At the HSE06@PBE level, PbHg4Se5 in Imm2 shows a theoretical smallest direct gap of 1.258 eV.
According to HSE06@PBE, rock-salt KCl in Fm-3m (at 1 GPa) has a theoretical smallest direct gap of 6.643 eV. As measured, KCl (NaCl structure, Fm-3m) at ambient pressure has a band gap of 8.5 eV (approximate value).
According to DFT (r2SCAN), Zn3S2Se in Cm, no. 8 has a theoretical smallest direct gap of 2.288 eV.
According to optB86b-vdW, AlBN2 in Pmm2 has a theoretical smallest direct gap of 2.772 eV.
According to PBE0@PBE, Ba4Zr3SnO12 in P4/mmm, no. 123 ((001) biaxial strain, ε = +2%) has a theoretical smallest direct gap of 5.284 eV.
According to DFT-LDA, NaBiS2 in I4_1/amd, no. 141 (+1.2% strain applied along the [100] axis) has a theoretical smallest direct gap of 0.793 eV. In experiments on NaBiS2 (alloy, Fm-3m), the band gap is 1.4 eV (nanostructure, optical absorption).
According to HSE06@PBE, KNaO in F-43m, no. 216 has a theoretical smallest direct gap of 3.338 eV.
At the GW (G₀W₀@LDA) level, hexagonal BN (+0.5% strain applied along the [1-100] axis) shows a theoretical smallest direct gap of 4.933 eV. Measurements on BN (hexagonal (h-BN), P63/mmc) find a smallest direct gap of 6.45 eV (film, doped, 300 K, photocurrent excitation spectroscopy).
According to GW (G₀W₀@PBEsol), cristobalite-type BPO4 in I-4, no. 82 (-0.5% strain applied along the [100] axis) has a theoretical smallest direct gap of 10.88 eV.
According to HSEsol, SnGeO4 in Cmmm has a theoretical smallest direct gap of 2.744 eV.
According to DFT (PBE), SnGe3Si2N8 in Pm, no. 6 (-1.5% axial strain along [100] at fixed cross-section) has a theoretical smallest direct gap of 2.316 eV.
According to PBE0@PBE, Pb4Cd4S7Se in Cm has a theoretical smallest direct gap of 2.972 eV.
At the LDA+U level, Ba2SrHf3O9 in P4/mmm, no. 123 shows a theoretical smallest direct gap of 3.703 eV.
At the GW (G₀W₀@PBE) level, 1T-HfS2 in P-3m1 shows a theoretical smallest direct gap of 2.688 eV.
According to hybrid DFT (HSE06), 4H-SnS2 ((0001) biaxial strain, ε = +1.6%) has a theoretical smallest direct gap of 2.239 eV. As measured, unstrained SnS2 (P-3m1) has a smallest direct gap of 2.88 eV (optical measurement).
At the DFT (PBEsol) level, CdHgTe2 in P3m1 (remark: doubtful: the gap is so narrow that the bands may be crossed or inverted) shows a theoretical smallest direct gap of 0.079 eV.
At the GFN1-xTB (tight binding) level, ordered Ge0.25Si0.75 in Cm, no. 8 (-0.75% strain applied along the [100] axis) shows a theoretical smallest direct gap of 0.568 eV.
At the HSE06@PBE level, ordered WS1.5Se0.5 in P3m1, no. 156 shows a theoretical smallest direct gap of 2.010 eV.
According to HSE06@PBE, YInGa2O6 in R3 (+2% biaxial strain in the (10-10) plane) has a theoretical smallest direct gap of 3.610 eV.
At the HSE06@PBE level, ordered Sn0.2Si0.8C in P3m1, no. 156 (+3% strain applied along the [11-20] axis) shows a theoretical smallest direct gap of 3.505 eV.
According to HSE06@PBE, ordered Mg0.5Zn0.5O in R-3m, no. 166 has a theoretical smallest direct gap of 4.852 eV. Experiment gives Mg0.5Zn0.5O (alloy, P63mc) a band gap of 4.5 eV (film).
At the hybrid DFT (HSE06) level, GeSiO4 in Cmmm (+1.5% uniaxial strain along [100]) shows a theoretical smallest direct gap of 4.293 eV.
According to DFT (PBEsol), ordered Al0.5Ga0.5As in P-4m2, no. 115 ((001) biaxial strain, ε = -1.6%) has a theoretical smallest direct gap of 1.129 eV.
At the GW (G₀W₀@PBE) level, CaPbC2O6 in R-3, no. 148 shows a theoretical smallest direct gap of 6.210 eV.
At the SCAN level, 3R-MoS2 in R3m, no. 160 shows a theoretical smallest direct gap of 1.869 eV.
At the HSE06@PBE level, InAlN2 in P-6m2 shows a theoretical smallest direct gap of 2.137 eV. As measured, Al0.5In0.5N (alloy, wurtzite, P63mc) has an optical gap of 2.56 eV (film, sputtered on sapphire, degenerate n-type 10^20-10^21 cm-3, Burstein-Moss shifted).
According to DFT (PBE), an isolated sheet of BiSbTe3 has a theoretical smallest direct gap of 1.057 eV.
According to PBE0, CuI in P4/nmm, no. 129 (-2% strain applied along the [110] axis) has a theoretical smallest direct gap of 3.451 eV. As measured, unstrained CuI (sphalerite, F-43m) has a band gap of 3.06 eV (298 K).
According to HSE06@PBE, Al3PAs2 in I-4m2, no. 119 has a theoretical smallest direct gap of 2.521 eV.
According to DFT-LDA, SnGeBi2Te5 in R3m, no. 160 has a theoretical smallest direct gap of 0.401 eV.
At the optB86b-vdW level, MoWS2Se2 in P-6m2, no. 187 shows a theoretical smallest direct gap of 0.644 eV. When MoWS2Se2 (alloy, P63/mmc) is measured, the optical gap is 1.74 eV (nanostructure, UV-Vis absorbance).
At the HSE06@PBE level, ordered Ga0.25Al0.75N in Cm, no. 8 ((001) biaxial strain, ε = -0.75%) shows a theoretical smallest direct gap of 4.934 eV. As measured, Ga0.25Al0.75N (alloy, wurtzite, P63mc) has a band gap of 5.25 eV (film, 300 K, deep-UV photoluminescence).